With r2SCAN meta-GGA, we obtain for TaNbW2B2 (space group Pm) a unit cell dimension a of 4.906 Å, a lattice parameter b of 3.141 Å, a c-axis lattice parameter of 5.341 Å, a density ρ of 13.39 g/cm³, an average distance from each atom to its closest neighbor of 2.179 Å and an average bond length from B to its 6 closest atoms of 2.209 Å. With r2SCAN meta-GGA, we obtain for hcp Ru (space group P63/mmc) a unit cell dimension a of 2.706 Å, a c-axis lattice parameter of 4.271 Å, a density ρ of 12.39 g/cm³ and an average distance from each atom to its closest neighbor of 2.646 Å. Measurements on it find a = 2.71, c = 4.28 Å (hcp, 298 K) and a density of 12.1 g/cm³ (hcp). Calculations on ordered Hg0.4Zn0.6S0.4Te0.6 (space group R3m) ((10-10)-plane biaxial strain: +1%) with r2SCAN meta-GGA yield a unit cell dimension a of 4.239 Å, a c-axis lattice parameter of 52.88 Å, a density ρ of 6.262 g/cm³, an average distance from each atom to its closest neighbor of 2.511 Å, a minimum first-shell distance around Te of 2.630 Å and a maximum distance from Te to its first-shell neighbors of 2.820 Å. Calculations on stannite Cu2CdSnTe4 with r2SCAN meta-GGA yield a unit cell dimension a of 6.253 Å, a c-axis lattice parameter of 12.37 Å, a density ρ of 5.962 g/cm³, an average distance from each atom to its closest neighbor of 2.644 Å, a minimum first-shell distance around Te of 2.585 Å and a maximum distance from Te to its first-shell neighbors of 2.839 Å. When Cu2CdSnTe4 (I-42m) is measured, a = 6.198, c = 12.256 Å (powder) and the density is 6.127 g/cm³ (stannite, 300 K, X-ray). With r2SCAN meta-GGA, we obtain for intermetallic Ca2PdNiZn (space group Imm2) ((001)-plane biaxial strain: +3%) a unit cell dimension a of 4.308 Å, a lattice parameter b of 9.003 Å, a c-axis lattice parameter of 5.357 Å, a density ρ of 4.966 g/cm³, an average distance from each atom to its closest neighbor of 2.723 Å and a minimum first-shell distance around Pd of 2.620 Å. With HSE06 hybrid DFT, we obtain for Li2PbGeS3Se (space group Cm) a unit cell dimension a of 8.033 Å, a lattice parameter b of 9.232 Å, a c-axis lattice parameter of 6.136 Å, a density ρ of 4.473 g/cm³, an average distance from each atom to its closest neighbor of 2.370 Å and a lattice angle β of the conventional cell of 130.1 °. With HSE06 hybrid DFT, we obtain for SrSnO2 (space group Pmmn) a unit cell dimension a of 3.748 Å, a lattice parameter b of 6.111 Å, a c-axis lattice parameter of 7.524 Å, a density ρ of 4.593 g/cm³ and an average distance from each atom to its closest neighbor of 2.104 Å. With HSE06 hybrid DFT, we obtain for ordered Sr2Si0.5Ge0.5O4 (space group F222) a unit cell dimension a of 6.502 Å, a lattice parameter b of 10.36 Å, a c-axis lattice parameter of 12.98 Å, a density ρ of 4.402 g/cm³, an average distance from each atom to its closest neighbor of 1.924 Å and a minimum first-shell distance around O of 1.648 Å.